Computed values

BiFeTa₂O₈ (Cm, no. 8) | DFT (PBEsol) | lattice parameter along the a axis: 12.70 Å | lattice parameter b: 3.859 Å | c lattice constant: 6.214 Å | mass density: 8.231 g/cc | mean nearest-neighbour distance: 1.985 Å | lattice parameter β (conventional cell): 90.56 °
LuAuSn (P63mc), at 4.5 GPa | DFT (PBEsol) | lattice parameter along the a axis: 4.549 Å | c lattice constant: 7.060 Å | mass density: 12.88 g/cc | mean nearest-neighbour distance: 2.780 Å | d_min(Sn–first shell): 2.719 Å | d_max from Sn to its first coordination shell: 3.263 Å
alpha-Si3N4 (P31c), +1% biaxial strain in the (0001) plane | DFT (PBEsol) | lattice parameter along the a axis: 7.867 Å | c lattice constant: 5.620 Å | mass density: 3.093 g/cc | mean nearest-neighbour distance: 1.743 Å | d_min(Si–first shell): 1.736 Å | d_max from Si to its first coordination shell: 1.762 Å [measured: unstrained Si3N4 (α, P31c): a = 7.818, c = 5.591 Å (single crystal, X-ray diffraction), density 3.18 g/cm³ (ceramic, sintered)]
Zn₅SSe₃Te (Imm2, no. 44), under biaxial strain of +1.5% in the (001) plane | DFT (PBEsol) | lattice parameter along the a axis: 4.079 Å | lattice parameter b: 4.080 Å | c lattice constant: 27.70 Å | mass density: 5.212 g/cc | mean nearest-neighbour distance: 2.446 Å | d_min(Se–first shell): 2.455 Å
KRbCr2O3 (R-3m), at 3 GPa | DFT (PBE) | lattice parameter along the a axis: 5.921 Å | c lattice constant: 14.67 Å | mass density: 3.093 g/cc | mean nearest-neighbour distance: 2.156 Å | mean distance d_avg of the 3 nearest atoms from the Cr site: 1.830 Å
GdFe₂Ni₆Si₃ (C2/c, no. 15) | PBE+U | lattice parameter along the a axis: 6.377 Å | lattice parameter b: 13.71 Å | c lattice constant: 7.498 Å | lattice parameter β (conventional cell): 113.7 °
BaPbSn2O6 (P4/mmm), at 10 GPa | DFT (PBEsol) | lattice parameter along the a axis: 4.031 Å | c lattice constant: 8.053 Å | mass density: 8.604 g/cc | mean nearest-neighbour distance: 2.176 Å | d_min(Pb–first shell): 2.832 Å | d_max from Pb to its first coordination shell: 2.850 Å
rock-salt gallium telluride, at p = 4 GPa | DFT (PBEsol) | lattice parameter along the a axis: 5.689 Å | mass density: 7.120 g/cc | mean nearest-neighbour distance: 2.844 Å | mean distance d_avg of the 6 nearest atoms from the Ga site: 2.844 Å [measured: GaTe (monoclinic, C2/m) at ambient pressure: density 5.44 g/cm³]
HfNi₆Ge₃Si₃ (P6̄m2, no. 187) | DFT (PBEsol) | lattice parameter along the a axis: 4.961 Å | c lattice constant: 7.651 Å | mass density: 8.482 g/cc | mean nearest-neighbour distance: 2.399 Å
Ce₃Al (Pm3̄m, no. 221) | DFT-LDA | lattice parameter along the a axis: 4.514 Å | mass density: 8.073 g/cc | mean nearest-neighbour distance: 3.192 Å [measured: Ce3Al (hexagonal, P63/mmc): density 6.342 g/cm³ (X-ray density)]
Ag₂Ni₃SbO₈ (R3̄m, no. 166) | DFT (PBEsol) | lattice parameter along the a axis: 5.976 Å | c lattice constant: 15.35 Å | mass density: 6.730 g/cc | mean nearest-neighbour distance: 1.991 Å | d_min(Ni–first shell): 1.906 Å | d_max from Ni to its first coordination shell: 2.019 Å
Be₃ZnO₃Se (Pm, no. 6), +0.75% [100] uniaxial strain | DFT (PBEsol) | lattice parameter along the a axis: 5.194 Å | lattice parameter b: 3.131 Å | c lattice constant: 5.378 Å | mass density: 4.182 g/cc | mean nearest-neighbour distance: 1.732 Å | d_min(Se–first shell): 2.164 Å
Ga4TeSe3 (P3m1) | PBE+D3(BJ) | lattice parameter along the a axis: 3.860 Å | c lattice constant: 16.04 Å | mass density: 5.163 g/cc | mean nearest-neighbour distance: 2.492 Å | d_min(Se–first shell): 2.504 Å | d_max from Se to its first coordination shell: 2.508 Å
Sr₅Sb₃O₁₂ (P1̄, no. 2), -0.8% [010] uniaxial strain | DFT (PBE) | lattice parameter along the a axis: 5.916 Å | lattice parameter b: 5.939 Å | c lattice constant: 8.405 Å | mass density: 5.597 g/cc | mean nearest-neighbour distance: 2.145 Å | d_min(Sr–first shell): 2.383 Å
InAlO₃ (R3m, no. 160) | PBE+D3(BJ) | lattice parameter along the a axis: 3.155 Å | c lattice constant: 20.91 Å | mass density: 5.243 g/cc | mean nearest-neighbour distance: 1.992 Å
CsCl-type cesium hydride | DFT (PBE) | lattice parameter along the a axis: 3.858 Å | mass density: 3.871 g/cc | mean nearest-neighbour distance: 3.342 Å | d_min(Cs–first shell): 3.342 Å | d_max from Cs to its first coordination shell: 3.342 Å [measured: a = 3.82 Å (powder, 100 K); CsH (rock salt, Fm-3m): density 3.41 g/cm³ (X-ray density)]